Computed values

formula, space group, functional, cell volume per atom [Å^3/atom], measured
ZnGeN2, P-6m2, DFT (LDA), 12.3, ZnGeN2 (Pna21): volume 11.40 Å³/atom (diffraction)
TiO2, P3_121, PET-OMat-S (machine-learned potential), 20.2, TiO2 (P42/mnm): volume 10.41 Å³/atom (diffraction)